According to MACE-MPA-0 (machine-learned potential), ZrTiNi2Ge4 (P4mm) has an elastic constant C44 of 84.05 GPa, a Poisson's ratio (Voigt–Reuss–Hill average) of 0.261, a longitudinal wave velocity of the polycrystalline aggregate of 5.345 km s⁻¹, a vt (polycrystal) of 3.038 km s⁻¹ and a θD from the mean sound velocity of 402.0 K. At the r2SCAN level, Na2MgZrSe4 (P2/m) (remark: doubtful) shows a low-frequency dielectric constant of 28. According to HSE06, rhombohedral PbSnSSe (R-3m, no. 166) (remark: doubtful: the gap is so narrow that the bands may be inverted) has a hole conductivity effective mass (directional harmonic mean) of 0.075 m0. At the PBEsol level, V2Mn3 (I4/mmm) shows a K0 of 270 GPa. According to PET-OMat-S+D3(BJ) (machine-learned potential), cubic LiInC (F-43m, no. 216) has a lowest zone-center optical phonon frequency (negative if imaginary) of 377.0 cm-1. At the rVV10 level, CdCl2 (P3m1) (remark: without LO-TO splitting) shows a highest-frequency Γ mode without LO–TO splitting of 232 cm-1. Experiment gives AlCu (C2/m) a volume of 14.03 Å³/atom (diffraction). According to LDA, tetragonal AlCu (I41/amd, no. 141) has an atomic volume of 13 Å³/atom. According to PET-OMat-S (machine-learned potential), PdAuIn2 (Fm-3m) has a formation energy per atom of -0.3 eV/atom.